Calculated properties

In the lab, Fe2B2O5 (P-1) shows a = 3.239, b = 6.168, c = 9.387 Å (single crystal, single-crystal X-ray diffraction, on the paper's own axes).
Task: estimate the DFT-r2SCAN result for Fe2B2O5 in P-1.
Answer: lattice constant a 3.263 Å, lattice constant b 6.114 Å, lattice constant c 9.308 Å, cell angle α 104.12 degrees, cell angle β 90.45 degrees and cell angle γ 91.73 degrees

Task: estimate the PBE0 result for KEuGeS<sub>4</sub> in #4.
Answer: spin moment of Eu 6.13 μB

Experimentally, ZnS (F-43m) has an electronic permittivity of 5.07 (zincblende).
Q: What does DFT-HSE06 give for zinc-blende ZnS in F-43m?
A: The electronic permittivity is 5.13.

Task: estimate the G₀W₀@HSE06 result for Cs2AgBiCl6 double perovskite in Fm-3m (on the r2SCAN+rVV10 structure).
Answer: computed least direct gap 4.82 eV

Experimentally, Dy2S3 (Pnma) has a band gap of 1.77 eV (orthorhombic).
Q: What does mBJ give for dysprosium sesquisulfide in #62 (on the r2SCAN structure) (remark: 4f levels left out)?
A: The computed band gap is 1.57 eV.

As measured, Sc3In (P63/mmc) has a Debye temperature of 343 K (from elastic constants, sound velocity).
Task: estimate the revPBE result for hexagonal Sc<sub>3</sub>In in #194.
Answer: longitudinal speed of sound 5.04 km/s, transverse speed of sound 2.95 km/s and Debye temperature 337 K

Task: estimate the HSEsol result for Tl<sub>3</sub>CuNb<sub>2</sub>Se<sub>12</sub> in #14.
Answer: computed least direct gap 1.64 eV

Measurements on AuCl3 (P21/c) find a volume of 26.81 Å³/atom (diffraction).
Q: What does DFT-HSE06 give for gold trichloride in #14?
A: The volume is 33.5 Å³ per atom.

In experiments on CaTiO3 (Pnma), the volume is 11.18 Å³/atom (298 K, diffraction).
Task: estimate the r2SCAN+D3 result for cubic calcium titanium oxide in #221.
Answer: volume 11.3 Å³ per atom

When Ca3WO6 (P21/c) is measured, the formation enthalpy is -2930 kJ/mol (298 K, thermochemical tables).
Q: What does PBE+D3 give for double perovskite tricalcium tungstate?
A: The formation energy is -2.90 eV per atom.

Experiment gives Ni2TiGa (Fm-3m) a formation enthalpy of -170 kJ/mol, or -0.441 eV per atom (give or take 0.023, by high-temperature direct reaction calorimetry).
Q: What does DFT-r2SCAN give for Heusler Ni<sub>2</sub>TiGa?
A: The formation energy is -0.56 eV per atom.

As measured, BaMnO3 (P63/mmc) has a volume of 13.03 Å³/atom (diffraction).
Q: What does DFT-PBEsol give for barium manganese trioxide in #186?
A: The volume is 13.1 Å³ per atom.

Experimentally, ScAu (Pm-3m) has a = 3.369 Å (experimental lattice constant quoted from earlier work).
Q: What does B3LYP give for B2 ScAu?
A: The lattice constant a is 3.431 Å.

In experiments on TlInTe2 (I4/mcm), the Debye temperature is 148 K (TlSe type).
Task: estimate the r2SCANh result for tetragonal TlInTe2 in I4/mcm.
Answer: Debye temperature 142 K

Experimentally, CsIO3 (phase not stated) has a formation enthalpy of -525.9 kJ/mol (298 K).
Q: What does revPBE+D3 give for CsIO3 in R3m?
A: The formation energy is -0.95 eV per atom.

Q: What does B3LYP give for sursassite Mn<sub>2</sub>Al<sub>3</sub>Si<sub>3</sub>O<sub>11</sub>(OH)<sub>3</sub>?
A: The bulk modulus is 130 GPa.

Q: What does revTPSS give for CoB in Pnma?
A: The formation energy is -0.46 eV per atom.

Measurements on NaBrO3 (P213) find a = 6.733 Å (cubic).
Q: What does r2SCAN0 give for sodium bromate in #198?
A: The lattice constant a is 6.630 Å.

Measurements on AuSn4 (Aea2) find a volume of 24.84 Å³/atom (diffraction).
Q: What does optB86b-vdW give for eta-AuSn<sub>4</sub> in #68?
A: The volume is 25.6 Å³ per atom.

Q: What does r2SCAN, harmonic give for tetragonal Na3SbS4 in P-421c (remark: without LO-TO splitting)?
A: The highest zone-center phonon frequency is 392 cm⁻¹.

In the lab, NbBr5 (P-1) shows a volume of 30.28 Å³/atom (215 K, diffraction).
Q: What does RPBE give for NbBr5 in P-1 (remark: it relaxed far from the starting structure)?
A: The volume is 52.7 Å³ per atom.

Q: What does DFT-PBE give for Cr<sub>5</sub>B<sub>3</sub> in #140?
A: The net magnetic moment is 0.00 μB per atom.

Task: estimate the r2SCAN0 result for zincochromite (zinc chromite) (remark: in its own antiferromagnetic order).
Answer: net magnetic moment 0.00 μB per atom

When Bi12SiO20 (I23) is measured, the shear modulus is 33 GPa, the Young's modulus is 84 GPa, the Poisson's ratio is 0.28, the C11 is 129.8 GPa (cubic, single crystal, 298 K) and the C12 is 29.7 GPa (cubic, single crystal, 298 K).
Q: What does revTPSS give for sillenite-type bismuth silicon oxide?
A: The isotropic shear modulus is 33.6 GPa, the isotropic Young's modulus is 85.2 GPa, the isotropic Poisson's ratio is 0.270, the elastic constant C11 is 127 GPa, the elastic constant C12 is 28.8 GPa and the elastic constant C13 is 28.8 GPa.

In the lab, LaSi2 (I41/amd) shows a band gap of 0 eV (a metal, no gap).
Q: What does PBE0 give for α-ThSi2-type lanthanum disilicide in #141?
A: The computed band gap is 0.00 eV.

Q: What does DFT (LDA) give for natalyite (NaVSi<sub>2</sub>O<sub>6</sub>)?
A: The spin moment of V is 1.43 μB.

Experimentally, UB4 (P4/mbm) has a formation enthalpy of -245.7 kJ/mol (298 K).
Task: estimate the PBE0 result for uranium tetraboride in #127.
Answer: formation energy -0.68 eV per atom

Q: What does r2SCAN, corrected for spin-orbit coupling give for pyrite-type osmium ditelluride?
A: The formation energy is -0.11 eV per atom.

Experiment gives BaO2 (I4/mmm) a = 3.806, c = 6.841 Å (C11).
Task: estimate the r2SCAN+D3 result for tetragonal barium dioxide in #139.
Answer: lattice constant a 3.797 Å and lattice constant c 6.828 Å

Q: What does DFT-r2SCAN give for half-Heusler HfCoSb in F-43m?
A: The volume is 18.3 Å³ per atom.

Q: What does revPBE give for brownmillerite-type Sr<sub>2</sub>Co<sub>2</sub>O<sub>5</sub> in #46?
A: The formation energy is -1.67 eV per atom.

In experiments on Rb2CuVS4 (Fddd), a = 5.448, b = 13.31, c = 23.431 Å (293 K, diffraction, on the paper's own axes).
Q: What does DFT-PBE give for Rb<sub>2</sub>CuVS<sub>4</sub> in #70?
A: The lattice constant a is 5.454 Å, the lattice constant b is 13.666 Å and the lattice constant c is 24.021 Å.